Calculated properties

When tetragonal Al2NP (space group No. 115) is calculated with WC, the hole mass (harmonic mean over directions) is 0.481 m_e.

We ran GGA-PBEsol on orthorhombic MgGeSb2 (space group No. 33) and found that its energy of formation is 0.0 eV per atom.

We ran PBE+U on Li4SbFe3O8 (space group C2/m) and found that its net moment is 0.2 μB per atom.

We ran r2SCAN+D4 on In2GaAlO6 (space group R3) (+3% biaxial strain in the (0001) plane) and found that its hole mass (harmonic mean over directions) is 1.780 m_e.

We ran MACE-MPA-0+D3(BJ) (machine-learned potential) on rhombohedral gallium indium oxide (GaInO3) (space group No. 155) (uniaxial strain ∥ [0001]: +1.5%) and found that its volume is 11 Å³ per atom. In experiments on unstrained GaInO3 (P63/mmc), the volume is 11.42 Å³/atom (diffraction).

When tetragonal indium aluminum phosphide (InAlP2) (space group No. 115) (ε_biax = -0.8% in the (001) plane) is calculated with GFN1-xTB (tight binding), the lowest optical phonon at the zone centre (negative if imaginary) is 65.10 cm⁻¹.

When cubic Cu-Au-Sn compound Cu2AuSn (space group No. 216) is calculated with PET-MAD-S 1.6 (machine-learned potential) (remark: without LO-TO splitting), the top optical phonon is 146 cm⁻¹.

We ran PBE+U on rhombohedral cobalt tin oxide (Co2Sn3O8) (space group No. 166) and found that its net moment is 0.0 μB per atom.

We ran PBE+D3(BJ) on InGaS2 (space group P63mc) and found that its volume is 24 Å³ per atom.

When orthorhombic zirconium titanium silicide (ZrTiSi2) (space group No. 25) (at 10 gigapascals) is calculated with GGA-PBE, the volume is 15 Å³ per atom.

When orthorhombic HfZr2SiO8 (space group No. 47) is calculated with HSE06@PBE, the calculated band gap is 3.6 eV.

We ran GGA-PBEsol on orthorhombic lithium aluminum titanium oxide (LiAlTi2O6) (space group No. 25) (remark: doubtful: the cells may differ in a second way, such as a distortion that only some of them made, so their differences needn't come from the stated change) and found that its mean electron mass is 1.98 electron masses.

We ran GFN1-xTB (tight binding) on Ga2Al3P4As (space group R3m) and found that its bulk modulus is 68 GPa.

When quartz (silicon(IV) oxide) (space group No. 154) (-1.5% biaxial strain in (0001), no Poisson relaxation) is calculated with GGA-PBE, the lowest optical phonon at the zone centre (negative if imaginary) is 123.7 cm⁻¹, the mean electronic relative permittivity is 2.458, the long-wavelength refractive index (mean over directions) is 1.568 and the birefringence (extraordinary less ordinary index) is 0.016. Experimentally, unstrained SiO2 (quartz, P3121) has a refractive index of 1.544 (optical frequencies) and a size of the birefringence of 0.00891 (single crystal, at 750 nm). Experimentally, unstrained SiO2 (α-quartz, P3121) has an electronic permittivity of 2.4.

We ran SevenNet-0 (machine-learned potential) on Zr2NbN3 (space group P-6) and found that its energy of formation is -1.2 eV per atom.

We ran HSE on TaNb2AsO10 (space group Pm) and found that its calculated band gap is 1.8 eV.

When trigonal Mo2S3Se (space group No. 156) is calculated with GGA-PBE (remark: doubtful: it includes the strain energy of another functional's geometry), the energy of formation is -0.8 eV per atom.

We ran GGA-PBE on orthorhombic GeSc2SeTe3 (space group No. 44) (uniaxial strain ∥ [010]: -1.6%) and found that its volume is 28 Å³ per atom.

When an isolated sheet of cadmium manganese chloride (CdMnCl4) (uniaxial ΔL/L_0 = +1% along the in-plane direction orthogonal to a shortest lattice vector) is calculated with GGA-PBEsol (remark: doubtful), the mean electron mass is 0.97 electron masses.

We ran PET-OMat-S (machine-learned potential) on tetragonal Fe-Pt-Ni compound FePt2Ni5 (space group No. 123) and found that its shear modulus (Hill average) is 95.50 GPa, its Young's modulus (Hill average) is 230.5 GPa, its elastic constant C11 is 287.8 GPa, its elastic constant C12 is 24.16 GPa, its elastic constant C13 is 87.49 GPa and its elastic constant C33 is 206.8 GPa.

When orthorhombic Sn2SiGeO8 (space group No. 47) (ε_biax = +2% in the (001) plane) is calculated with GGA-PBEsol, the energy relative to the unstrained cell is 14.14 meV/atom and the mean in-plane stress, positive in tension is 10.75 GPa.

When hexagonal Ga2SbI (space group No. 187) is calculated with rev-vdW-DF2, the energy of formation is -0.1 eV per atom.

We ran HSE03 on Pb2ZrSnO6 (space group P4mm) and found that its calculated band gap is 3.3 eV.

When orthorhombic K-Bi compound K4Bi3 (space group No. 63) is calculated with r²SCAN (remark: doubtful: it includes the strain energy of another functional's geometry), the energy of formation is -0.5 eV per atom.